Calculated properties

An ultrathin sheet of rhombohedral Cl3Cr in R-3 (2-layer-thick film) was studied in hybrid DFT (HSE06), where its calculated bandgap equals 3.9 eV. When Cl3Cr (2D monolayer of edge-sharing CrCl6 octahedra, R-3) is measured, the band gap is 2.68 eV (monolayer, film, 4.3 K, scanning tunnelling spectroscopy).